DFT-r2SCAN run on fluoborite (Mg3(BO3)F3) finished: band-gap shift per unit pressure = 67.1 meV/GPa, calculated change in band gap per unit volumetric strain = -7.81 eV, calculated volume deformation potential of the minimum direct band gap = -7.93 eV, modulus of hydrostatic compression = 116 GPa
r2SCAN+rVV10 run on GdPdBi in F-43m finished: band-gap shift per unit pressure = 1.0 meV/GPa, calculated change in band gap per unit volumetric strain = -0.09 eV, calculated volume deformation potential of the minimum direct band gap = -6.31 eV, volume dependence of the magnetic moment, ∂ln m/∂ln V = 0.03, modulus of hydrostatic compression = 88.5 GPa
DFT-r2SCAN run on Ga2SiSe in I-42d, #122 finished: band-gap shift per unit pressure = 26.0 meV/GPa, calculated change in band gap per unit volumetric strain = -1.66 eV, calculated volume deformation potential of the minimum direct band gap = -5.95 eV, modulus of hydrostatic compression = 63.9 GPa
r2SCAN+U run on β-BiFeO3 in Pnma finished: band-gap shift per unit pressure = 1.8 meV/GPa, calculated change in band gap per unit volumetric strain = -0.33 eV, calculated volume deformation potential of the minimum direct band gap = -0.35 eV, volume dependence of the magnetic moment, ∂ln m/∂ln V = 0.11, modulus of hydrostatic compression = 181 GPa [experimental value: BiFeO3 (R3c): bulk modulus = 100 GPa (powder, synchrotron XRD in a diamond anvil cell at room temperature); BiFeO3 (phase not stated): pressure slope of the gap = -58 meV/GPa (bulk, low pressure, below about 3.4 GPa)]
DFT-r2SCAN run on Cu3VTe3S in R3m, #160 finished: band-gap shift per unit pressure = -10.1 meV/GPa, calculated change in band gap per unit volumetric strain = 0.38 eV, calculated volume deformation potential of the minimum direct band gap = -0.03 eV, modulus of hydrostatic compression = 37.6 GPa
DFT-r2SCAN run on SrRhF6 in R-3 finished: band-gap shift per unit pressure = -9.1 meV/GPa, calculated change in band gap per unit volumetric strain = 0.47 eV, calculated volume deformation potential of the minimum direct band gap = -0.44 eV, volume dependence of the magnetic moment, ∂ln m/∂ln V = 0.04, modulus of hydrostatic compression = 51.3 GPa
DFT-r2SCAN run on LuMoO4Cl in P-1, #2 finished: band-gap shift per unit pressure = 21.3 meV/GPa, calculated change in band gap per unit volumetric strain = -1.53 eV, calculated volume deformation potential of the minimum direct band gap = -1.02 eV, modulus of hydrostatic compression = 71.7 GPa
DFT-r2SCAN run on LiSr2TcH6 in P-3m1, #164 finished: band-gap shift per unit pressure = 55.9 meV/GPa, calculated change in band gap per unit volumetric strain = -2.05 eV, calculated volume deformation potential of the minimum direct band gap = -1.70 eV, modulus of hydrostatic compression = 36.7 GPa
r2SCAN+rVV10 run on TlTmTe2 in R-3m, #166 (remark: 4f levels left out) finished: band-gap shift per unit pressure = -140 meV/GPa, calculated change in band gap per unit volumetric strain = 5.25 eV, calculated volume deformation potential of the minimum direct band gap = 3.90 eV, modulus of hydrostatic compression = 37.5 GPa
DFT-r2SCAN run on AgInS2 in Pna21, #33 finished: band-gap shift per unit pressure = 18.7 meV/GPa, calculated change in band gap per unit volumetric strain = -1.08 eV, calculated volume deformation potential of the minimum direct band gap = -1.08 eV, modulus of hydrostatic compression = 58.0 GPa [experimental value: AgInS2 (chalcopyrite, I-42d): bulk modulus = 54.1 GPa]
DFT-r2SCAN run on CsIO3 in Pmn21, #31 finished: band-gap shift per unit pressure = -150 meV/GPa, calculated change in band gap per unit volumetric strain = 3.44 eV, calculated volume deformation potential of the minimum direct band gap = 3.44 eV, modulus of hydrostatic compression = 23.0 GPa
r2SCAN+rVV10 run on C28H38Cl2Cu2N2P2PtS2 in P-1, #2 finished: band-gap shift per unit pressure = -32.8 meV/GPa, calculated change in band gap per unit volumetric strain = 0.34 eV, calculated volume deformation potential of the minimum direct band gap = 0.42 eV, modulus of hydrostatic compression = 10.4 GPa